First-principles data

formula  symmetry  expt.  theory  average volume per atom [Å³/atom]
B1-MoN  Fm3̄m, #225  MoN (P63mc): volume 10.01 Å³/atom (diffraction)  HSE03  9.9